triclinic Sc₄Ti₃O₁₂ in P1̄, No. 2 by DD-r2SCANH → calculated band-gap energy 5.01 eV
orthorhombic HfSnO₄ in Cmmm, No. 65 by HSE06 hybrid DFT → calculated band-gap energy 4.17 eV
white tin (tin) by HSE06 hybrid DFT → calculated band-gap energy 0.00 eV [experimental value: band gap 0 eV (a metal, no gap)]
orthorhombic La₃NS₃ in Pnma, No. 62 by evGW0 → calculated band-gap energy 2.44 eV